Simulation summary

| formula | symmetry | system | functional | remark | result | expt. |
|---|---|---|---|---|---|---|
| AgPAsI | Pmm2 | - | HSEsol | - | theoretical energy band gap 0.00 eV | - |
| cubic zirconia | Fm-3m, No. 225 | at p = 9 GPa | PBEsol | - | harmonic mean of the directional hole effective masses 0.697 m_0 | - |
| Na$_2$NiF$_6$ | Fm-3m, No. 225 | - | r²SCAN | doubtful | harmonic mean of the directional hole effective masses 5.241 m_0 | - |
| BaVO2S | Pmm2 | spins alternating (010) planes | PBEsol | - | magnetic moment 0.00 μB/atom | - |
| GeSi$_2$ | I-4m2, No. 119 | uniaxial [001] strain of -2% | PET-OMAD-S (machine-learned potential) | - | lowest optical phonon frequency at Γ (imaginary shown as negative) 93.70 cm-1 | - |
| GaAlNSb | P3m1, No. 156 | in the unit cell of GaAlNAs | PBEsol | - | electronic density of states near the Fermi level (within about 0.2 eV) 0.307 states/eV per atom; mean carrier speed at the Fermi energy 5.440 10⁵ m/s | - |
| Ba2CaSn3O9 | Amm2 | - | LAK | doubtful | harmonic mean of the directional hole effective masses 1.106 m_0 | - |
| CoAl3 | P4/mmm | +2.4% biaxial strain in the (001) plane | r²SCAN | without LO-TO splitting | highest optical phonon frequency at Γ 321 cm-1 | - |
| MgHgZnTe3 | P3m1 | on the lattice of CdHgZnTe3 | PBE | - | theoretical lowest direct bandgap 0.309 eV | - |
| Cu3PAs | Pmm2 | - | PET-MAD-S 1.6 (machine-learned potential) | - | Voigt–Reuss–Hill shear modulus 27.72 GPa; E$_{VRH}$ 75.98 GPa | - |
| Ga4PAs3 | R3m | - | LDA | - | formation energy per atom -0.34 eV atom⁻¹ | - |
| InNaO | P4/mmm, No. 123 | (001) biaxial strain, ε$_∥$ = +1%, ε$_⊥$ = 0 | PET-OMat-S (machine-learned potential) | - | strain-induced change in total energy 0.994 meV/atom; mean biaxial stress (tension positive) 0.869 GPa | - |
| Li$_2$NbBiO$_6$ | R3, No. 146 | - | PBEsol | - | lattice constant a 5.340 Å; cell parameter along the c axis 28.91 Å; crystallographic density D$_x$ 5.746 g/cc; mean nearest-neighbour (NN) spacing 1.959 Å; d$_{min}$(Nb–first shell) 1.846 Å; maximum first-shell bond length around niobium 1.871 Å | - |
| corundum-type In2O3 | R-3c | +3% shear strain between [1-100] and [0001] | r²SCAN+D3(BJ) | without LO-TO splitting | highest optical phonon frequency at Γ 622 cm-1 | unstrained In2O3 (R-3c): highest zone-centre phonon 590.3 cm⁻¹ (powder, room-temperature Raman scattering) |
| TiMn$_5$Sn$_2$ | Amm2, No. 38 | (100) biaxial strain, ε$_∥$ = +3%, ε$_⊥$ = 0 | PET-OMat-S (machine-learned potential) | - | strain-induced change in total energy 11.83 meV/atom; mean biaxial stress (tension positive) 3.896 GPa | - |
| TaSbO$_5$ | Pm, No. 6 | - | MACE-MPA-0 (machine-learned potential) | doubtful; without LO-TO splitting | highest optical phonon frequency at Γ 854 cm-1 | - |
| LiScSTe | Pmm2, No. 25 | biaxial ε$_∥$ = -2%, (001) plane | revTPSS | - | average volume per atom 21.8 Å³/atom | - |
| GeBi$_2$SeTe$_3$ | R3m, No. 160 | - | vdW-DF | doubtful: the gap is so narrow that the bands may be inverted | harmonic mean of the directional hole effective masses 0.369 m_0 | - |
| GaAlN2 | P3m1 | +2.25% biaxial strain in the (0001) plane | PET-OMat-S (machine-learned potential) | - | average volume per atom 11.6 Å³/atom | - |
| VCrRh2B2 | P-62m | - | PBE | - | formation energy per atom -0.42 eV atom⁻¹ | - |
| sodium metathioborate (NaBS$_2$) | Pmc2$_1$, No. 26 | - | rev-vdW-DF2 | - | theoretical energy band gap 0.37 eV | - |
| barium sulfide (BaS) | P6$_3$/mmc, No. 194 | uniaxial [1-100] strain of +1.6% | HSE06@PBE | - | theoretical energy band gap 3.28 eV | unstrained BaS (Fm-3m): optical gap 3.88 eV (at an unstated temperature) |
| Ni$_3$Pd$_3$Sn$_2$ | Pmm2, No. 25 | - | PBE | - | electronic density of states near the Fermi level (within about 0.2 eV) 0.587 states/eV per atom | - |
| PbP | - | sheet | PBEsol | - | theoretical energy band gap 0.65 eV | - |